We ran PET-OMat-S (machine-learned potential) on HfZr2Sn3N8 (C2/m) and found that its volume is 14 Å3/atom. When a (10-10)-oriented surface of wurtzite GaP (film thickness 6.6 Å) is calculated with rSCAN, the E_vac − E_VBM is 5.6 eV. Experimentally, GaP (F-43m) has an ionisation energy of 6.05 eV. When a (111)-oriented surface of diamond cubic Si (#227) (d_slab = 9.4 Å, hydrogen termination) is calculated with DFT-PBEsol, the electron affinity (EA) is 3.8 eV. We ran DFT-r2SCAN on Sc replacing Ta (ScTa) in Co6MoTa (#123) (1/4 substitution) (remark: doubtful: it includes the strain energy of another functional's geometry) and found that its substitutional energy is 0.3 eV. When a (111) slab of InLa3 (≈9 Å thick, In → Sn substitution at the outermost In sites) is calculated with DFT (LDA), the work function Φ is 3.3 eV. When a (101)-oriented surface of CoSn2 (#140) (film thickness 10.4 Å) is calculated with DFT-PBE, the work function Φ is 4.3 eV. We ran DFT-PBEsol on a (111)-oriented surface of fcc Sn (film thickness 16.4 Å) and found that its average DOS within approximately ±0.2 eV of the Fermi level is 0.566 states/eV per atom. We ran DFT-r2SCAN on GeMgO5Sn (#38) and found that its lattice constant a is 9.958 Å, its lattice constant b is 3.800 Å and its lattice constant c is 9.980 Å. We ran revPBE on the (10-10) surface of NiAs-type CrTe (P63/mmc) (14.0 Å film) and found that its magnetization M is 1.9 μB per atom. We ran DFT-PBEsol on a (100)-oriented surface of CNb2Te (#44) (film thickness 6.4 Å) and found that its work function Φ is 3.8 eV. When As2Hf3 (#12) is calculated with DFT-r2SCAN, the computed energy band gap is 0.0 eV. We ran PET-OMAD-S+D3(BJ) (machine-learned potential) on InN6Sc3Y2 (#8) and found that its arithmetic mean of the Voigt and Reuss shear moduli is 127.2 GPa, its polycrystalline Young's modulus (Hill) is 311.8 GPa, its maximum zone-centre vibrational frequency of the computational cell is 657.0 1/cm and its enthalpy of mixing ΔH_mix from the C2/m end members Sc5InN6 and Y5InN6 is 40.38 meV per atom. We ran rVV10 on CdI2-type Cl2Mg (+1% biaxial strain in the (0001) plane) and found that its lattice constant a is 3.693 Å and its lattice constant c is 5.746 Å. Experiment gives unstrained Cl2Mg (P-3m1) a = 3.641, c = 5.927 Å (diffraction). When α-cristobalite SiO2 (P41212) is calculated with MACE-MPA-0+D3(BJ) (machine-learned potential), the volume is 14 Å3/atom. Experimentally, SiO2 (P41212) has a volume of 14.11 Å³/atom (10 K, diffraction). When a (010)-oriented surface of Cd3SSeTe (#8) (film thickness 6.5 Å) is calculated with DFT-PBEsol, the electron affinity (EA) is 4.0 eV. When a (100)-oriented surface of F4FeMg (#65) (film thickness 10.0 Å) is calculated with DFT-r2SCAN, the surface formation energy is 0.7 J/m^2. When As replacing Si (AsSi) (next to 4 Sn) in GeSiSn2 (#156) (1/8 substitution) is calculated with LAK (remark: doubtful: it includes the strain energy of another functional's geometry), the substitutional energy is 0.0 eV. We ran DFT-r2SCAN on a (100)-oriented surface of BiO2Y2 (#139) (film thickness 3.9 Å) and found that its surface formation energy is 0.9 J/m^2. We ran DFT-r2SCAN on a (001)-oriented surface of cotunnite-type F2Pb (film thickness 11.5 Å) and found that its surface formation energy is 0.3 J/m^2. When a neutral Al vacancy defect (VAl) (site 1 of 4) in Al4N2PSb (#6) (supercell size: 32 atoms) is calculated with PBE+D3, the average DOS within approximately ±0.4 eV of the Fermi level is 0.159 states/eV per atom. We ran optB86b-vdW on a sheet of SnSSe (C2/m) (3 layers) and found that its E_vac − E_VBM is 6.2 eV. We ran DFT-PBE on a neutral Ge vacancy defect (VGe) (site 2 of 5) in Ge7Si (#38) (in the germanium-rich limit, using a cell of 32 atoms) (remark: doubtful) and found that its defect formation enthalpy ΔHf is 2.3 eV. We ran DFT-PBE on MoNTi (#157) and found that its lattice constant a is 5.140 Å and its lattice constant c is 4.787 Å. When neutral H in an interstitial position (H_i) in Li2MgMn3O8 (#166) (supercell size: 28 atoms) is calculated with DFT-PBE, the total spin magnetic moment of the cell is 17 μ_B and the largest on-site spin moment is 2.383 μ_B.